At the DFT-r2SCAN level, Sc10Ga3Sb3 (space group Amm2, No. 38) shows a calculated density of 4.85 g/cc, a decomposition energy (negative if stable) of -10 meV per atom, an atomization energy per atom of 4.34 eV/atom and a DOS at the Fermi level of 0.61 per eV per atom.

At the DFT-r2SCAN level, Ce3Bi2S (space group Immm, No. 71) shows a volume per atom of 32.1 Å^3/atom.

At the DD-r²SCANH with spin-orbit coupling level, CuGa3As2Se2 (space group P-4m2, No. 115) shows a smallest vertical gap relative to the band gap Eg, both from DD-r2SCANH of 0.00 eV.

According to derived from HSE06, and from the study of doping limits (r²SCAN+rVV10, against HSE06's band edges), CuSbS (space group Pnma, No. 62) has a doping-limit window width of 1.53 eV.

According to r²SCAN+U, double perovskite Ba2MnWO6 (space group Fm-3m) has an E_f of -2.79 eV/atom.

According to DFT-r2SCAN, the (10-11) surface of IrSi64 (space group R-3m) has an E_vac − EF of 4.77 eV.

According to DFT (LDA), Zr15MnSi16 (space group C2, No. 5) has a volume per atom of 16.7 Å^3/atom.

At the DFT-r2SCAN level, copper(II) arsenate (Cu3(AsO4)2) (space group P-1, No. 2) shows a highest magnetic moment on any atom of 0.69 Bohr magnetons, a saturation magnetic polarisation Js of 0.00 T and an energy of the lowest non-ferromagnetic order relative to the ferromagnetic state of -21 meV per magnetic atom.

Measurements on ZnAl2Se4 (I-4) find a band gap of 3.5 eV (single crystal, 298 K). At the DFT-HSE06 level, ZnAl2Se4 (space group I-4) shows a calculated band gap of 3.27 eV.

At the DFT-r2SCAN level, ScMn6Sn6 (space group P6/mmm) shows a calculated density of 7.41 g/cc, a decomposition energy (negative if stable) of 3 meV per atom and a DOS at the Fermi level of 0.54 per eV per atom.

At the DFT-r2SCAN level, Mn2Pt5Ga (space group Pbam, No. 55) shows a bulk elastic modulus of 206 GPa.

At the r²SCAN+rVV10 level, Zr2Ge (space group I4/mcm, No. 140) shows a volume per atom of 19.9 Å^3/atom.

According to DFT (LDA), As3Te4 (space group R-3m, No. 166) has a calculated density of 6.78 g/cc, a decomposition energy (negative if stable) of 41 meV per atom and a DOS at the Fermi level of 0.48 per eV per atom.

At the DFT-HSE06 level, HfWO5 (space group C2/c) shows a calculated min. direct gap of 4.25 eV, a calculated Eg^SOC of 4.16 eV, a calculated density of 6.03 g/cc and a decomposition energy (negative if stable) of 90 meV per atom.

According to DFT-r2SCAN, K3U4O12 (space group Im-3m, No. 229) (remark: the magnetic order is undecided) has a net magnetic moment μ of 0.00 Bohr magnetons per atom.

According to DFT-r2SCAN, the (100) face of Mn3InC (space group Pm-3m, No. 221) (remark: on the Mn2C side of (100), C next to Mn, H to C and Mn) has a DFT-r2SCAN reaction barrier for CH4 dissociation from the adsorbed molecular precursor of 1.26 eV, a ΔE‡_diss from CH4(g) (r²SCAN) of 1.201 eV and a r2SCAN transition-state energy for CH4 dissociation of 1.20 eV.

According to DFT-r2SCAN, Y3AsSe2 (space group Immm, No. 71) has a calculated density of 5.71 g/cc, a decomposition energy (negative if stable) of -1 meV per atom, an atomization energy per atom of 5.38 eV/atom and a DOS at the Fermi level of 0.39 per eV per atom.

According to DFT-r2SCAN, the (0001) face of GdCd3 (space group P6_3/mmc, No. 194) has an E_vac − EF of 3.75 eV.

Measurements on In3AlP4 (alloy, P63mc) find a band gap of 2.05 eV (nanostructure, 300 K, cathodoluminescence). According to r²SCANh, In3AlP4 (space group P-43m) has a calculated band gap of 2.21 eV.

At the DFT-r2SCAN level, the (017) surface of Pd4Au (space group Immm) shows a surface formation energy of 1.49 J m-2.

At the a hydrogen-like model (on r²SCAN's band mass) level, the gallium interstitial (Ga_i) in ordered Sn0.75Ge0.25O2 (space group Immm, No. 71) (remark: a hydrogen-like estimate) shows a depth of the donor charge transition level from the CBM of 0.02 eV.

At the DFT-r2SCAN level, the (010) face of Ti3VMo (space group P2_1/m, No. 11) shows a surface formation energy of 2.18 J m-2.

At the DFT-PBEsol level, CaScAs (space group I4/mmm, No. 139) shows a highest magnetic moment on any atom of 0.34 Bohr magnetons, a saturation magnetic polarisation Js of 0.10 T, an absolute DOS spin polarization at EF of 38 % and an energy of the lowest non-ferromagnetic order relative to the ferromagnetic state of 4 meV per magnetic atom.

At the r²SCAN+rVV10 level, the (001) face of Ba3CdO (space group I4/mcm, No. 140) shows a surface formation energy of 0.51 J m-2.

According to the study of doping limits (r²SCAN, against HSE06's band edges), Cu2Ga2Te3S (space group C2, No. 5) has an n-type doping limit below the conduction band minimum of 0.59 eV and an EF − EV at the p-type doping limit of -0.28 eV.

According to r²SCAN+rVV10, Nb6FeRh (space group Pm-3, No. 200) has a net magnetic moment μ of 0.00 Bohr magnetons per atom.

At the RPBE level, the (100) face of CuNi2O4 (space group Fd-3m, No. 227) shows a H adsorption energy (RPBE) of -1.03 eV.

According to DFT-HSE06, stannite Cu2ZnSiTe4 (space group I-42m, No. 121) has a hole Fermi surface complexity factor (HSE06) of 1.1, a hole mass mh along the lowest-mass direction with the HSE06 hybrid functional of 0.39 m₀, a maximum effective mass of holes over all directions with the HSE06 hybrid functional of 0.41 m₀, a min[E_VB1(k) − E_VB2(k)] for the top two valence bands near the VBM (HSE06) of 0.04 eV, an assured valence-band Fermi surface complexity factor Nv*K* from HSE06 of 1.1 and an assured hole density-of-states effective mass (HSE06) of 0.42 m₀.

At the r²SCAN+rVV10 level, the (10-11) face of BaAg3Zn2 (space group P6/mmm, No. 191) shows a surface formation energy of 0.95 J m-2.

At the DFT-r2SCAN level, CaTi2SnO6 (space group Amm2) shows an equilibrium crystal shape (ECS) flatness of 1.02 and a weighted surface energy of the Wulff shape of 1.04 J m-2.

According to r²SCAN+D4, the (10-11) surface of 1T-SiTe2 (space group P-3m1) has an E_vac − EF of 5.29 eV.

At the the study of doping limits (r²SCAN, against HSE06's band edges) level, SrB4Se7 (space group Pmn2_1, No. 31) shows an n-type doping limit below the conduction band minimum of 1.57 eV, an EF − EV at the p-type doping limit of -0.11 eV and a larger of the doping-limit offsets EC − E_lim(n) and E_lim(p) − EV of 1.57 eV.